1. BiGaH6 [Fm-3m]: PET-OMAD-S (machine-learned potential) E_form 0.32 eV atom⁻¹
2. B2 cobalt monosilicide, (111)-plane biaxial strain: +3.6%, cell clamped out of plane: GGA-PBE electronic DOS in a window of about ±0.2 eV centered on the Fermi energy 0.792 states/eV per atom, mean Fermi velocity ⟨vF⟩ 2.561 10⁵ m/s, spin polarisation near the Fermi level -56.59 %, largest local magnetic moment (spin contribution) 0.684 μB, strain energy 34.54 meV atom⁻¹, average in-plane stress (σxx + σyy)/2 (tensile > 0) 13.37 GPa
3. La2YAl3O9 [P-3m1], [11-20] axis strained uniaxially by +1.6%: AM05 effective mass of electrons 0.51 m₀
4. SnO2 (tin dioxide), 2D sheet: HSE03 calculated Eg (direct) 4.388 eV
5. SnReSe4 [P3m1]: rev-vdW-DF2 density ρ 7.297 g/cm3, mean nearest-neighbour distance 2.631 Å, a-axis length 3.691 Å, cell length c 11.97 Å, average nearest-neighbor distance at the 3-coordinate Se site 2.632 Å
6. InGaO3 [Cm], ε = +2% along [010], all other strain components zero: GGA-PBE (remark: doubtful: it includes the strain energy of another functional's geometry) strain energy -8.291 meV atom⁻¹
7. Lu4Ti3O12 [R-3], -2% equibiaxial strain in (0001): PBE0 calculated electronic band gap 5.39 eV
8. Nb3Ge (niobium-germanium) [Pm-3m]: GGA-PBE cell volume per atom 17.4 Å^3/atom; vs experiment: Nb3Ge (Pm-3n): volume 17.25 Å³/atom (diffraction)
9. fcc cobalt: GGA-PBEsol Debye temperature from elastic wave velocities 534.1 K; vs experiment: Debye temperature 410 K (cubic)
10. NiAs-type nickel selenide, +1% equibiaxial strain in (0001): GGA-PBEsol a-axis length 3.689 Å, cell length c 5.056 Å, density ρ 7.673 g/cm3, mean nearest-neighbour distance 2.477 Å, shortest Se–neighbor distance in the first coordination shell 2.477 Å, maximum first-shell Se–neighbour separation r_max 2.477 Å; vs experiment: unstrained NiSe (NiAs type (β), P63/mmc): a = 3.67, c = 5.34 Å (X-ray powder diffraction); unstrained NiSe (hexagonal, P63/mmc): density 7.2 g/cm³ (298 K)
11. NbMo3Se8 [Pmm2], -2.25% equibiaxial strain in (001): GFN1-xTB (tight binding) (remark: doubtful: it relaxed to a cell whose proportions differ from the given one's by over 8%) cell volume per atom 18.5 Å^3/atom
12. TlTaO4 [Cmc2_1]: LDA calculated Eg (direct) 0.961 eV
13. AgSn2 [Fm-3m]: GGA-PBEsol VRH shear modulus G 3.78 GPa, VRH-averaged elastic modulus E 11.13 GPa, elastic modulus C11 85.56 GPa, elastic modulus C12 57.04 GPa, elastic modulus C44 0.84 GPa, Voigt-Reuss-Hill Poisson ratio ν_VRH 0.472
14. Ca2H2ClBr [P4mm], -3% equibiaxial strain in (001): PBE+D3(BJ) strain energy 7.104 meV atom⁻¹, average in-plane stress (σxx + σyy)/2 (tensile > 0) -2.196 GPa
15. ZrTaNb2N4 [P4/mmm]: GGA-PBEsol electronic DOS in a window of about ±0.2 eV centered on the Fermi energy 0.442 states/eV per atom
16. Cs2LiCr3F12 [R-3m]: r²SCAN net spin moment 0.50 μB/atom